DFT results

Formula	Space group	measured	Functional	Polycrystalline shear modulus in the Voigt-Reuss-Hill approximation [GPa]	Modulus of elasticity (Hill average) [GPa]	Elastic constant C11 [GPa]	Elastic constant C12 [GPa]	Elastic constant C13 [GPa]
wurtzite ZnTe	P6_3mc	ZnTe (F-43m): shear modulus 23.4 GPa, Young's modulus 61.1 GPa	PBEsol	23.71	61.49	84.47	37.57	27.37